Calculated properties

With HSE12s, we obtain for La5Ag [P4/mmm] (+1% biaxial strain in the (110) plane) a cell volume per atom of 36.3 A^3/atom.
Calculations on PbBiO2F [P21/m] (+0.75% uniaxial strain along [001]) with r²SCAN yield a cell volume per atom of 18.2 A^3/atom.
As measured, HgS (F-43m) has a volume of 25.05 Å³/atom (diffraction). With HSE06, we obtain for mercury(II) sulfide [P4<sub>2</sub>/mnm] a cell volume per atom of 27.2 A^3/atom.
With r²SCAN, we obtain for stannite copper cadmium germanium selenide a cell volume per atom of 23.1 A^3/atom.